Simulation summary

Compound, Space group, System, Method, Remark, Result, experimental value
U2Pd2In, P4/mbm, -, OFR2, -, electronic DOS in a window of about ±0.2 eV centered on the Fermi energy 1.656 states/eV per atom; degree of spin polarisation around EF 52.00 %; largest atomic spin magnetic moment 2.097 μ_B, "ordered moment = 1.6 μB (for U, 10 K, neutron diffraction)"
BaN3Cl, "P21/m, monoclinic", -, LAK, -, median optical transition energy E_med 8.661 eV, -
Al3Zn5La2, "C222, orthorhombic", "Ga_{Al} (5-fold site), substituted fraction x = 1/9", r2SCAN meta-GGA, -, electronic DOS in a window of about ±0.4 eV centered on the Fermi energy 0.398 states/eV per atom, -
Fe4RuZr5(101) slab, "P4/mmm, tetragonal", slab thickness = 6.2 Å, r2SCAN meta-GGA, -, γ_surf 2.16 J/m2, -
Ru6ZnSi5, C2/m, -, HSEsol, -, electronic DOS in a window of about ±0.4 eV centered on the Fermi energy 0.178 states/eV per atom, -
rhombohedral cadmium metastannate, -, "Sc_{Sn}, substituted fraction x = 1/8", r2SCAN+D3(BJ)-ATM, doubtful: it includes the strain energy of another functional's geometry, substitutional energy -2.46 eV, -
Ge7Si4C3, "R3m, rhombohedral", "V_{Si}^{×} (site 4 of 4), supercell of 42 atoms", r2SCAN meta-GGA, -, average outward displacement of the defect's nearest neighbors -0.250 Å; maximum host-atom displacement Δr_max 0.269 Å, -
ZnHg2Cd3Se6, "Pm, monoclinic", "Sb_{Se} (site 5 of 6), substituted fraction x = 1/12", r2SCAN meta-GGA, -, a-axis length 7.433 Å; lattice constant b 4.274 Å; unit-cell edge length c 10.70 Å; mean dopant-site bond length (CN = 4) 2.736 Å; atomic volume change ΔΩ/Ω0 1.306 %, -
Ga4La9, "I4/m, tetragonal", -, r2SCAN meta-GGA, -, mean atomic volume 30.8 Å3/atom, -
GaNiFeMn(110) slab, "F-43m, cubic", slab thickness = 6.0 Å, r2SCAN meta-GGA, -, magnetic moment 1.60 Bohr magnetons per atom, -
BiSn2Sb3Te8, "Cm, monoclinic", "Sn_{Te}^{×} (site 7 of 8), 42-atom cell, chemical potentials of the pure elements", HSE06 hybrid DFT, doubtful: it includes the strain energy of another functional's geometry, ΔEf 1.60 eV, -
AlIn3N3P, "P3m1, trigonal", "N_{i}^{×}, supercell of 32 atoms", r2SCAN meta-GGA, -, maximum host-atom displacement Δr_max 1.017 Å, -
Ga2PdSc3, -, "(101)-oriented film, slab thickness ca. 9 Å, Miller indices {310} referred to the underlying cubic lattice", r2SCAN meta-GGA, -, electronic DOS in a window of about ±0.2 eV centered on the Fermi energy 0.678 states/eV per atom, -
Ni2SrSi2(101) slab, "I4/mmm, tetragonal", slab thickness = 11.2 Å, r2SCAN meta-GGA, -, γ_surf 1.21 J/m2, -
AuIrHf4Si4, "P4/m, tetragonal", -, DFT (PBEsol), -, formation energy from the elements -0.87 eV per atom, -
Ag6Au2Sb, -, "(010)-oriented film, slab thickness of about 13 Å, surface indexed in the ordered cell", DFT (PBEsol), -, a-axis length 2.988 Å; lattice constant b 12.21 Å; average nearest-neighbor distance ⟨dNN⟩ 2.815 Å; out-of-plane distance between the outermost atoms 11.44 Å, -
WTaGeSi3, "P4mm, tetragonal", -, HSE06 hybrid DFT, -, electronic DOS in a window of about ±0.4 eV centered on the Fermi energy 0.188 states/eV per atom, -
BiGaZn(110) slab, "F-43m, cubic", slab thickness = 13.9 Å, DFT (PBEsol), -, average nearest-neighbor distance ⟨dNN⟩ 2.761 Å; height difference between the highest and lowest nuclei in the film 12.20 Å; separation of the closest pair of atoms 2.573 Å, -
PdK2S2(010) slab, "Cmc21, orthorhombic", slab thickness = 5.7 Å, r2SCAN meta-GGA, -, electron affinity (EA) 1.63 eV, -
ReNb3Se8, "Cm, monoclinic", "freestanding sheet, number of layers: 1", rVV10, -, cleavage energy 0.47 J/m2, -
Sr2Te5Se, "Cmm2, orthorhombic", -, AM05, -, mean atomic volume 31.5 Å3/atom, -
CoFe5, "P4/mmm, tetragonal", -, DFT (PBEsol), -, electronic DOS in a window of about ±0.4 eV centered on the Fermi energy 0.843 states/eV per atom; degree of spin polarisation around EF 12.52 %; largest atomic spin magnetic moment 2.509 μ_B, -
CuRh3(11-20) slab, "P-6m2, hexagonal", slab thickness = 8.0 Å, DFT (PBEsol), -, γ_surf 2.55 J/m2, -
PbRhCe(10-10) slab, "P-62m, hexagonal", slab thickness = 13.1 Å, PET-OMat-S (machine-learned potential), -, γ_surf 0.82 J/m2, -
GaZr3N2, "P63/mmc, hexagonal", -, r2SCAN meta-GGA, -, electronic DOS in a window of about ±0.4 eV centered on the Fermi energy 0.411 states/eV per atom, -
Ga2Co3Ge2(100) slab, "Immm, orthorhombic", slab thickness = 9.7 Å, optB88-vdW, -, electronic DOS in a window of about ±0.2 eV centered on the Fermi energy 0.763 states/eV per atom, -
NbNi2Si2, I4/mmm, "Cu substituting for Ni, 1 in 10", HSE06 hybrid DFT, -, electronic DOS in a window of about ±0.4 eV centered on the Fermi energy 0.293 states/eV per atom, -
Zn4NiSc, "Pmma, orthorhombic", -, r2SCAN meta-GGA, -, a-axis length 7.068 Å; lattice constant b 3.948 Å; unit-cell edge length c 6.449 Å, -
alpha-AlF3, R-3c, "O substituting for F, 1 in 24", HSE06 hybrid DFT, -, substitutional energy 3.77 eV, -
Te (tellurium), "P212121, orthorhombic", "(010) surface, slab thickness = 12.7 Å", HISS+SOC, -, calculated band gap 0.70 eV, bulk Te (trigonal): band gap = 0.33 eV (thermal gap)
Ta5RhPt4, P4/mmm, -, r2SCAN meta-GGA, -, electronic DOS in a window of about ±0.4 eV centered on the Fermi energy 0.596 states/eV per atom, -
Pt2SSe3, "Pm, monoclinic", "freestanding sheet, number of layers: 1", r2SCAN+D3(BJ), doubtful, E_vac − E_VBM 6.15 eV, -